Computed values

Calculations on NaNi2 (Fd-3m) with GGA-PBEsol yield an enthalpy of formation of 0.32 eV per atom.

Calculations on Cd2Sn2SeTe3 (P4/mmm) with GGA-PBE yield an enthalpy of formation of -0.32 eV per atom.

With GGA-PBE, we obtain for trigonal BeGeSb2 (P3m1) a DOS near EF (about ±0.2 eV) of 0.153 states/eV per atom and a Fermi-surface average of vF of 4.874 10⁵ m/s.

With r²SCAN, we obtain for orthorhombic CoPdNiSi6 (Imm2) (uniaxially strained by +0.8% along [010]) a volume of 13.7 Å³/atom.

With DFT-LDA, we obtain for trigonal In3BN4 (P3m1) a calculated energy band gap of 0.27 eV.

With r²SCAN, we obtain for orthorhombic NaCdSb (Pnma) (+1.6% (001) biaxial strain) a strain energy of 1.886 meV/atom and a mean in-plane stress σ∥ (positive = tensile) of 0.853 GPa.

With GGA-PBEsol, we obtain for monoclinic Y2GeSiO7 (Cm) (+2% (001) biaxial strain) (remark: doubtful) a directional harmonic mean hole mass ⟨1/mh*⟩⁻¹ of 2.463 m_0.

With rSCAN, we obtain for hexagonal K3Sb (P6_3/mmc) (remark: doubtful) a directional harmonic mean hole mass ⟨1/mh*⟩⁻¹ of 1.471 m_0.

Calculations on In3Ga4As7 (R3m) with SCAN (remark: doubtful: it includes the strain energy of another functional's geometry) yield an enthalpy of formation of -0.31 eV per atom.

With PET-OMat-S (machine-learned potential), we obtain for VMnB (Fmmm) (remark: without LO-TO splitting) a highest Γ-point phonon frequency of 669 1/cm.

With GGA-PBE, we obtain for V3W6Co3C2 (Imm2) a volume of 12.7 Å³/atom.

Calculations on trigonal Mg3Se2Te (P3m1) with PET-MAD-S 1.6 (machine-learned potential) yield an enthalpy of formation of -1.32 eV per atom.

With WC, we obtain for trigonal Ga3NPSb (P3m1) (remark: doubtful: it includes the strain energy of another functional's geometry) an enthalpy of formation of 0.01 eV per atom.

With revTPSS, we obtain for pyrochroite MnH2O2 (remark: not the ground state) a magnetic moment of 1.00 μ_B/atom.

With GGA-PBEsol, we obtain for orthorhombic Ta3Nb3Si4 (Amm2) (-0.8% (001) biaxial strain) a DOS near EF (about ±0.2 eV) of 0.633 states/eV per atom.

Experimentally, unstrained BiB3O6 (C2) has a highest zone-centre phonon of 1484 cm⁻¹ (single crystal, 300 K, polarized infrared reflectivity). With GGA-PBE, we obtain for alpha-BiB3O6 (+1.5% (100) biaxial strain) (remark: without LO-TO splitting) a highest Γ-point phonon frequency of 1438 1/cm.